Calculated properties

compound & space group & measured & method & remark & average volume per atom [Å^3/atom] \\
\hline
Heusler FeCo2In & Fm-3m & volume 11.67 Å³/atom (diffraction) & PET-OMat-S (machine-learned potential) & - & 13.3 \\
PtTe5 & P2/m & - & r2SCAN & - & 30.1 \\
BiPd2 & Cmc2_1, #36 & - & PET-MAD-S 1.6 (machine-learned potential) & - & 19.2 \\
Pd6TiY & Pmm2, #25 & - & HSE06 & - & 16.1 \\
IrCs4S3O & P1, #1 & - & r2SCAN & not the ground state & 32.6 \\
ZrRb2Br5Cl & I4mm, #107 & - & r2SCAN & - & 33.9 \\
Sn8Rh5Ir & P-1, #2 & - & r2SCAN & - & 20.0 \\
SnLiS2 & R-3m, #166 & - & PBEsol & - & 18.9 \\
Ni2SrSi & Pmmn, #59 & - & r2SCAN+rVV10 & - & 18.1 \\
Sn2MgBa2 & C2/m, #12 & - & PET-OMat-S (machine-learned potential) & - & 36.0 \\
TiGeO4 & C2/m, #12 & - & r2SCAN+D3(BJ) & - & 10.8 \\
AuPdV & C2/c, #15 & - & PBEsol & - & 14.6 \\